{"formula": "FeSi₄O₄", "sg": "Cmmm", "xc": "r2SCAN+rVV10", "density [g/cm³]": 3.679, "mean distance to the nearest neighbour [Å]": 1.788, "lattice constant a [Å]": 6.950, "lattice constant b [Å]": 10.96, "lattice constant c [Å]": 2.753, "mean distance from the Si site to its first shell of neighbours [Å]": 1.742}
{"formula": "Fe7Al2", "sg": "P-3m1", "case": "at 10 GPa", "xc": "DFT-r2SCAN", "net magnetic moment [μB per atom]": 1.8}
{"formula": "Ti3Pt4Bi4", "sg": "I-42m", "case": "-1% biaxial strain in the (100) plane", "xc": "DFT-r2SCAN", "energy relative to the unstrained cell [meV/atom]": 1.993, "mean in-plane stress, positive in tension [GPa]": -1.330}
{"formula": "TiV₂Cu intermetallic", "sg": "P4mm", "case": "cell parameters taken from TiNb₂Cu", "xc": "MS-B86bl", "calculated band gap [eV]": 0.0}
{"formula": "tetragonal indium(II) telluride", "case": "(100) in-plane biaxial strain of -0.8%", "xc": "BEEF-vdW", "energy relative to the unstrained cell [meV/atom]": 0.572, "mean in-plane stress, positive in tension [GPa]": -0.321}
{"formula": "lead magnesium sulfide PbMgS₂", "sg": "P3m1", "case": "under 4 GPa pressure", "xc": "HSE06@PBE", "calculated smallest direct gap [eV]": 1.934}
{"formula": "Ta₅Mn₄Ir intermetallic", "sg": "P4/mmm", "case": "uniaxial [110] strain of -1.2%", "xc": "DFT-r2SCAN", "volume [Å³ per atom]": 14}
{"formula": "NaSnF₂Cl", "sg": "P2₁/m", "xc": "TM", "mean electron effective mass [electron masses]": 0.73}
{"formula": "C₄TeS₅", "sg": "Pc", "case": "under 2 GPa pressure", "xc": "rVV10", "volume [Å³ per atom]": 18}
{"formula": "C₄HN₅", "sg": "P2₁/c", "case": "(010) in-plane biaxial strain of +0.8%", "xc": "PET-MAD-S 1.6+D3(BJ) (machine-learned potential)", "volume [Å³ per atom]": 13, "experiment": "unstrained C4HN5 (P21/c): volume 12.72 Å³/atom (200 K, diffraction)"}
{"formula": "MnGeO3", "sg": "Cmcm", "xc": "DFT-HSE06", "remark": "not the ground state", "calculated band gap [eV]": 2.6}
{"formula": "tin titanium oxide SnTiO₃", "sg": "I4/m", "xc": "DFT-PBEsol", "mean electron effective mass [electron masses]": 0.89}
{"formula": "Pb3Sn2CdTe6", "sg": "C2/m", "case": "at 1.5 GPa", "xc": "DFT-PBEsol", "volume [Å³ per atom]": 31}
{"formula": "Rb2TiWN4", "sg": "I-4", "case": "+2% biaxial strain in the (001) plane, other dimensions held", "xc": "DFT-PBEsol", "mean electron effective mass [electron masses]": 0.53}
{"formula": "lead cadmium tin telluride PbCd₂SnTe₄", "sg": "Pmmm", "xc": "DFT-r2SCAN", "density of states within about 0.2 eV of the Fermi level [states/eV per atom]": 0.161}
{"formula": "Ti₂MnPt₂CuAl₂", "sg": "P-4m2", "xc": "MACE-MPA-0 (machine-learned potential)", "shear modulus (Hill average) [GPa]": 51.85, "Young's modulus (Hill average) [GPa]": 139.8, "elastic constant C11 [GPa]": 264.0, "elastic constant C12 [GPa]": 51.00, "elastic constant C13 [GPa]": 142.9, "elastic constant C33 [GPa]": 176.1}